Simulation summary

SnPb2MgSe4 [P-1], neutral lead-site vacancy (V(Pb)), 32-atom supercell
functional: HSEsol
calculated widest band gap in the vicinity of the Fermi level: 0.502 eV
calculated HOMO-LUMO energy gap ΔE_HL: 0.502 eV

TiGeN2O [Cc], silicon substituting for germanium (Si(Ge)), 1 out of 6
functional: HSE06 hybrid DFT
calculated widest band gap in the vicinity of the Fermi level: 3.961 eV
calculated HOMO-LUMO energy gap ΔE_HL: 3.961 eV

ZnAl2O4 spinel [Fd-3m], As substituting for Al, 1 in 16
functional: HSE06 hybrid DFT
calculated widest band gap in the vicinity of the Fermi level: 4.006 eV
calculated HOMO-LUMO energy gap ΔE_HL: 4.006 eV

CdNa2Br4 [Cmmm]
functional: BEEF-vdW
calculated widest band gap in the vicinity of the Fermi level: 3.242 eV
calculated HOMO-LUMO energy gap ΔE_HL: 3.242 eV

ZrV2O7 [Pa-3], Sb substituting for Zr, 1 in 4
functional: DFT (PBEsol)
calculated widest band gap in the vicinity of the Fermi level: 2.203 eV
calculated HOMO-LUMO energy gap ΔE_HL: 0.000 eV
experiment: undoped ZrV2O7 (Pa-3): optical gap = 2.05 eV (ceramic, 298 K, UV-vis absorption)

InCuFe2Se4 [I-42m], neutral Fe vacancy, 32-atom cell
functional: HSE03
calculated widest band gap in the vicinity of the Fermi level: 1.102 eV
calculated HOMO-LUMO energy gap ΔE_HL: 1.102 eV
M_tot per cell: 6 μB
maximum local spin moment: 3.837 μB

silver hexafluorotitanate [P-31m]
functional: DFT (PBEsol)
calculated widest band gap in the vicinity of the Fermi level: 2.385 eV
calculated HOMO-LUMO energy gap ΔE_HL: 2.385 eV

CdTlNaTe2 [C2/m], bismuth substituting for cadmium (Bi(Cd)), 1 out of 6
functional: HSE06 hybrid DFT
calculated widest band gap in the vicinity of the Fermi level: 0.770 eV
calculated HOMO-LUMO energy gap ΔE_HL: 0.000 eV

ZrSiO4 [I41/amd], Pd substituting for Zr, 1 in 6
functional: HSE06 hybrid DFT
calculated widest band gap in the vicinity of the Fermi level: 3.294 eV
calculated HOMO-LUMO energy gap ΔE_HL: 1.723 eV
experiment: undoped ZrSiO4 (body-centred tetragonal, I41/amd): band gap = 6.5 eV (approximate)

PdSe6Cl2 [P21/c]
functional: HSE06 hybrid DFT
calculated widest band gap in the vicinity of the Fermi level: 1.931 eV
calculated HOMO-LUMO energy gap ΔE_HL: 1.931 eV

Sb2Se2Te [R-3m], Lu substituting for Sb, 1 in 14
functional: MVS
calculated widest band gap in the vicinity of the Fermi level: 1.117 eV
calculated HOMO-LUMO energy gap ΔE_HL: 1.117 eV

germanium dioxide [Pnma], gallium substituting for germanium (Ga(Ge)), 1 out of 8
functional: HSE06 hybrid DFT
calculated widest band gap in the vicinity of the Fermi level: 3.890 eV
calculated HOMO-LUMO energy gap ΔE_HL: 0.380 eV
M_tot per cell: 1 μB
maximum local spin moment: 0.624 μB
experiment: undoped GeO2 (rutile, P42/mnm): band gap = 4.68 eV (10 K, optical absorption)